Calculated properties

[r²SCAN] TiTe2, 2D form: work function = 4.94 eV
[PET-OMat-S (machine-learned potential)] ordered Ga0.5In0.5Sb in P3m1, +2% (0001) biaxial strain, out-of-plane dimension fixed: energy relative to the unstrained cell = 7.809 meV/atom, mean in-plane stress, positive in tension = 1.751 GPa
[r²SCAN] TiGeSi in C2/c, uniaxial [100] strain of +1%: density of states within about 0.2 eV of the Fermi level = 0.337 states/eV per atom
[r²SCAN] L10 PdHg, ε_biax = +4.5% in the (001) plane: volume = 17.8 Å³/atom; vs experiment: unstrained PdHg (P4/mmm): volume 16.91 Å³/atom (diffraction)
[DFT-LDA] CdSiO3 in Pmn2_1, P = 2 GPa: calculated smallest direct gap = 1.798 eV; vs experiment: CdSiO3 (P21/c) at ambient pressure: band gap 5.1 eV (powder, 10 K, synchrotron UV-VUV luminescence excitation edge)
[GGA-PBE] orthorhombic tridymite (SiO2) in C222_1, ε_biax = -1% in the (001) plane: calculated smallest direct gap = 5.532 eV; vs experiment: unstrained SiO2 (P42/mnm): optical gap 8.75 eV (single crystal, 290 K, optical absorption threshold)
[rSCAN] PdTeSe in P3m1 (remark: doubtful): mean Fermi velocity = 6.008 10⁵ m/s
[rigid-ion Morse (force field)] SnSi2O6 in C2, ε_biax = +0.75% in the (001) plane: volume = 15.0 Å³/atom
[GFN1-xTB (tight binding)] ordered Sn0.25Si0.75 in P3m1: lowest optical phonon at the zone centre (negative if imaginary) = 55.55 cm⁻¹
[vdW-DF2] NbSeTe in P-6m2: bulk modulus = 32 GPa
[LDA+U] FePO4-II, non-spin-polarized (remark: doubtful: it includes the strain energy of another functional's geometry): energy relative to the ferromagnetic start = 2116 meV per Fe atom
[GGA-PBEsol] NbMoAl10 in R-3, -2% uniaxial strain along [0001]: mean transverse strain = 0.530 %
[MACE-MPA-0 (machine-learned potential)] SiCO4 in P4/nbm (remark: without LO-TO splitting): highest zone-center phonon frequency = 1052 cm-1
[HSEsol] BaPbTiSnO6 in F-43m: calculated smallest direct gap = 4.253 eV
[DFT-LDA] MoSSe, sheet, +4.8% biaxial strain in its plane (remark: without LO-TO splitting): highest zone-center phonon frequency = 422 cm-1
[LAK] V2WC3 in P-62c, cell parameters taken from V2WN3: density of states within about 0.4 eV of the Fermi level = 0.721 states/eV per atom
[GGA-PBEsol] SnC in P6_3mc: mean electron effective mass = 0.09 m_e
[r2SCAN+SOC] ordered Hf0.75Zr0.25C in P4/mmm: density of states within about 0.2 eV of the Fermi level = 0.119 states/eV per atom
[GGA-PBEsol] full-Heusler FeCo2Si, ε_biax = -1% in the (001) plane: density = 7.800 g/cm³, mean distance to the nearest neighbour = 2.408 Å, shortest distance from Si to its first shell of neighbours = 2.408 Å, longest distance from Si to its first shell of neighbours = 2.408 Å, strain normal to the (001) plane = 1.691 %
[rVV10] Bi8Te9 in R-3m, ε_biax = -1% in the (0001) plane: volume = 35.9 Å³/atom; vs experiment: unstrained Bi8Te9 (R-3m): volume 34.02 Å³/atom (diffraction)
[r²SCAN] ordered TiSi0.75Ge0.25 in Fmmm: lattice constant a = 7.289 Å, lattice constant b = 7.584 Å, lattice constant c = 8.593 Å, density = 4.871 g/cm³, mean distance to the nearest neighbour = 2.630 Å, shortest distance from Ge to its first shell of neighbours = 2.630 Å
[B3LYP] InAlS3 in Cm, uniaxial [010] strain of -1%: calculated smallest direct gap = 3.163 eV
[GGA-PBEsol] β-Y2Si2O7 in C2/m: density = 4.034 g/cm³, mean distance to the nearest neighbour = 1.744 Å, lattice constant a = 6.855 Å, lattice constant b = 8.965 Å, lattice constant c = 4.736 Å, β of the conventional cell = 101.8 °; vs experiment: density 4.02 g/cm³ (β, theoretical (X-ray) density), a = 6.875, b = 8.97, c = 4.721 Å (powder diffraction, on the paper's own axes)
[GGA-PBE] alpha-Co in P6_3/mmc, +2% (0001) biaxial strain, out-of-plane dimension fixed: density of states within about 0.2 eV of the Fermi level = 0.857 states/eV per atom, spin polarisation near the Fermi level = -63.12 %, largest spin moment on one atom = 1.689 μB; vs experiment: unstrained Co (P63/mmc): ordered moment 1.72 μB (for Co, 0 K, neutron diffraction)